| Formula | Symmetry | Case | Functional | Remark | Result | experimental value |
|---|---|---|---|---|---|---|
| ScPt2In2 | #164 | - | r²SCAN+rVV10 | - | ΔEf -0.90 eV per atom | - |
| C2O2N2Br2 | #14 | - | HSE06 hybrid DFT | - | calculated Eg^dir 3.59 eV | - |
| Mn23B6 | #225 | - | r2SCAN meta-GGA | the magnetic order is undecided | largest local moment 3.58 Bohr magnetons; μ_0M_s 0.24 T; magnitude of the spin polarization at the Fermi level 35 % | - |
| Ca2PI | R-3m | - | r²SCAN+rVV10 | - | mean atomic volume 29.2 Å3/atom | volume = 29.75 Å³/atom (diffraction) |
| Sr4HfO6 | #167 | - | r2SCAN meta-GGA | - | density 6.02 g/cm^3; energy above the convex hull of competing phases 66 meV/atom; E_coh per atom 6.00 eV per atom | - |
| Li3MgAl2 | I41/amd | - | r²SCAN+rVV10 | 43% if the elements aren't told apart | surface area fraction of the dominant form on the equilibrium crystal shape 24 % | - |
| tetragonal Nb4N3 | - | - | r2SCAN meta-GGA | - | mean atomic volume 11.9 Å3/atom | - |
| Na5AgGe2S7 | #15 | - | HSE06 hybrid DFT | - | calculated bandgap energy 2.94 eV | - |
| BaB2Se6 | Cmce | - | r²SCAN+rVV10 | - | elongation of the equilibrium morphology 1.23; equilibrium crystal shape (ECS) flatness 2.392; surface area fraction of the dominant form on the equilibrium crystal shape 57 %; mean specific surface energy of the Wulff polyhedron 0.28 J m-2; ΔEf (5 nm particle) -0.627 eV per atom; sphericity (Wulff construction) 0.76 | - |
| Zr2N2S | P-3m1 | - | r2SCAN meta-GGA | - | ΔEf -1.98 eV per atom | - |
| AuCu3-type YIn3 | - | - | DFT-LDA | - | mean atomic volume 22.9 Å3/atom | volume = 24.33 Å³/atom (diffraction) |
| zinc-blende cadmium telluride | #216 | - | r²SCAN+rVV10 | - | elongation of the equilibrium morphology 1; equilibrium crystal shape (ECS) flatness 1; mean specific surface energy of the Wulff polyhedron 0.376 J m-2; ΔEf (5 nm particle) -0.414 eV per atom; sphericity (Wulff construction) 0.92 | - |
| NaCdGeAs2 (010) | #2 | - | r2SCAN meta-GGA | - | surface formation energy 0.30 J m-2 | - |
| Zn2BeO3 | Imm2 | - | HSE06 hybrid DFT | - | ΔEf -1.91 eV per atom | - |
| Sc3IrO6 | R-3 | - | r2SCAN meta-GGA | - | density 6.00 g/cm^3; energy above the convex hull of competing phases 73 meV/atom; E_coh per atom 6.64 eV per atom | - |
| Pr3SnN | #221 | - | r2SCAN meta-GGA | - | minimum anti-site pair energy 4.43 eV | - |
| Na4MgSi2Se6 | #5 | - | r2SCAN meta-GGA | - | ΔEf -1.13 eV per atom | - |
| Rb2Te3 | Pnma | - | HSE06 hybrid DFT | - | calculated Eg^dir 1.62 eV; calculated band gap with SOC 1.35 eV | - |
| ThWSi2 (112) | #62 | - | DFT-LDA | - | work function φ 4.29 eV | - |
| AgSb15Si16Te48 | #146 | - | r²SCAN+rVV10 | - | mean atomic volume 32.0 Å3/atom | - |
| K2Zn5As4 | Cmcm | - | r2SCAN meta-GGA | - | density 4.96 g/cm^3; energy above the convex hull of competing phases 2 meV/atom; E_coh per atom 2.32 eV per atom | - |
| Ni3Ga7 | Im-3m | (321) surface, no spin | r2SCAN meta-GGA | - | surface formation energy 1.33 J m-2 | - |
| Cu2ZnSnTe2Se2 | #5 | - | r²SCAN+rVV10 | - | elongation of the equilibrium morphology 1.037; equilibrium crystal shape (ECS) flatness 1.11; mean specific surface energy of the Wulff polyhedron 0.52 J m-2; ΔEf (5 nm particle) -0.239 eV per atom; sphericity (Wulff construction) 0.94 | - |
| Cd3ZnSe4 | #121 | - | r²SCAN+rVV10 | - | effective hole mass mh* along the direction of smallest mass 0.71 mₑ; hole effective mass in the heaviest direction 0.75 mₑ; depth of the highest opposite-spin valence state below the valence band maximum 0.00 eV; vertical energy spacing from the valence band edge to the next band below 0.00 eV | - |
| 6H-Ba4Ta2O9 | #176 | H_i defect | r2SCAN meta-GGA | - | H binding energy (one added atom) -1.95 eV; ΔV_rel(H_i) -1.1 Å^3; change in total magnetic moment of the cell on adding one H atom 1 Bohr magnetons | - |
| BaHf15Ti16Al16 | #164 | spin-restricted | r2SCAN meta-GGA | - | mean atomic volume 18.4 Å3/atom | - |
| kagome Fe3Sn2 | - | - | r2SCAN meta-GGA | - | mean atomic volume 16.4 Å3/atom | - |
| Sm3SiS6Cl | P21 | - | r2SCAN meta-GGA | - | mean atomic volume 22.5 Å3/atom | Sm3SiS6Cl (Pnma): volume = 23.10 Å³/atom (293 K, diffraction) |
| NaAg5In7 | #44 | - | r2SCAN meta-GGA | - | mean atomic volume 22.0 Å3/atom | - |
| SmMgAu | #189 | - | r2SCAN meta-GGA | - | ΔEf -0.72 eV per atom | - |
| Tl2Cu2SnTe4 | Fmm2 | - | r2SCAN meta-GGA | - | density 7.36 g/cm^3; energy above the convex hull of competing phases 24 meV/atom; E_coh per atom 2.92 eV per atom | - |
| KLi2SbS4 | #121 | - | r²SCAN+rVV10 | - | net spin moment 0.00 μB/atom | - |